Compound  Space group  Method  Result  experimental value
CoIr6Ti  P4/mmm, #123  r2SCAN  largest sphere-integrated spin magnetic moment 2.20 Bohr magnetons  -
Br6MnTh  P-31m, #162  r²SCAN+U+rVV10  largest sphere-integrated spin magnetic moment 4.56 Bohr magnetons  -
argentic fluoride  Immm, #71  r²SCAN+rVV10  largest sphere-integrated spin magnetic moment 0.53 Bohr magnetons  AgF2 (Pbca): ordered moment 0.7 μB (powder, for Ag, neutron diffraction)
In2AlCrTe6  C2/c  r²SCAN+rVV10  largest sphere-integrated spin magnetic moment 3.21 Bohr magnetons  -
Ga5NiU  P4/mmm, #123  r2SCAN  largest sphere-integrated spin magnetic moment 2.15 Bohr magnetons  -
I6SnTlV  P312, #149  r²SCAN+U+rVV10  largest sphere-integrated spin magnetic moment 2.55 Bohr magnetons  -
CaMn2O4  P-1  r²SCAN+U  largest sphere-integrated spin magnetic moment 3.27 Bohr magnetons  CaMn2O4 (orthorhombic, Pbcm): ordered moment 3.6 μB (for Mn, 4.2 K)
MnS6Y3  Cmc2_1, #36  r2SCAN  largest sphere-integrated spin magnetic moment 3.57 Bohr magnetons; altermagnetic stabilisation energy, min E_other − min EAM -2.1 meV per magnetic atom  -
CoF6Ti  C2/m, #12  r²SCAN+U  largest sphere-integrated spin magnetic moment 2.66 Bohr magnetons  -
Co2O4Rb5  P-1, #2  r2SCAN  largest sphere-integrated spin magnetic moment 2.14 Bohr magnetons  -
BaGa9Mn2  P6/mmm, #191  r2SCAN  largest sphere-integrated spin magnetic moment 2.53 Bohr magnetons  -
Fe4Ga8La  I4/mmm, #139  r2SCAN  largest sphere-integrated spin magnetic moment 2.41 Bohr magnetons; altermagnetic stabilisation energy, min E_other − min EAM -19 meV per magnetic atom  -
LaPuCd2Sb2O2  P4mm  r2SCAN  largest sphere-integrated spin magnetic moment 4.42 Bohr magnetons  -
RbCuMgF6  Imma  r2SCAN  largest sphere-integrated spin magnetic moment 1.20 Bohr magnetons; average spin splitting in the highest 1 eV of occupied states 0.015 eV; avg. spin splitting (CBM to CBM + 1 eV) 0.003 eV; altermagnetic stabilisation energy, min E_other − min EAM 1.5 meV per magnetic atom  -
F12Fe4Zn  C2/m, #12  r²SCAN+U  largest sphere-integrated spin magnetic moment 4.05 Bohr magnetons; altermagnetic stabilisation energy, min E_other − min EAM -13 meV per magnetic atom  -
As3Y5  P6_3/mcm, #193  r2SCAN  largest sphere-integrated spin magnetic moment 0.20 Bohr magnetons  -
Ge2Sc7Te2  Imm2, #44  r2SCAN  largest sphere-integrated spin magnetic moment 0.41 Bohr magnetons  -
F6K2MnZn  Fm-3m, #225  r²SCAN+U  largest sphere-integrated spin magnetic moment 4.24 Bohr magnetons  -
Ba2EuO6Ru  C2/m, #12  r2SCAN  largest sphere-integrated spin magnetic moment 5.91 Bohr magnetons  -
CeCuAl  P-62m  r2SCAN  largest sphere-integrated spin magnetic moment 0.93 Bohr magnetons  -
MgTi2Co2Ir2Al  P-4m2  r2SCAN  largest sphere-integrated spin magnetic moment 1.26 Bohr magnetons; altermagnetic stabilisation energy, min E_other − min EAM -1.1 meV per magnetic atom  -
Ga2MnNb  P4/mmm, #123  r2SCAN  largest sphere-integrated spin magnetic moment 3.64 Bohr magnetons  -
IrLi4O6Rh  C2, #5  r2SCAN  largest sphere-integrated spin magnetic moment 0.73 Bohr magnetons  -
Cs2K2O4Os  C2/m, #12  r2SCAN  largest sphere-integrated spin magnetic moment 0.81 Bohr magnetons  -
Cu2Fe2O5Se2Sr3  I4/mmm, #139  r2SCAN  largest sphere-integrated spin magnetic moment 3.59 Bohr magnetons  ordered moment 3.6 μB (for Fe, 2 K, neutron powder diffraction)
FeMnP2  Pmc2_1, #26  r2SCAN  largest sphere-integrated spin magnetic moment 2.03 Bohr magnetons; altermagnetic stabilisation energy, min E_other − min EAM -93 meV per magnetic atom  -
Br8CuFe2Rb  C2/m, #12  r²SCAN+U+rVV10  largest sphere-integrated spin magnetic moment 3.84 Bohr magnetons  -
Al2ScTa  Pmmm, #47  r2SCAN  largest sphere-integrated spin magnetic moment 0.27 Bohr magnetons  -
silver(II) sulphate  P-1, #2  r2SCAN  largest sphere-integrated spin magnetic moment 0.44 Bohr magnetons  -
AsCu2O5  Pc, #7  r2SCAN  largest sphere-integrated spin magnetic moment 0.81 Bohr magnetons; average spin splitting in the highest 1 eV of occupied states 0.019 eV; avg. spin splitting (CBM to CBM + 1 eV) 0.009 eV; altermagnetic stabilisation energy, min E_other − min EAM -13 meV per magnetic atom  -
MgO8V3  C2/c, #15  r²SCAN+U  largest sphere-integrated spin magnetic moment 0.70 Bohr magnetons; altermagnetic stabilisation energy, min E_other − min EAM -0.3 meV per magnetic atom  -
FeIrRh4  Pmmm, #47  r2SCAN  largest sphere-integrated spin magnetic moment 3.27 Bohr magnetons  -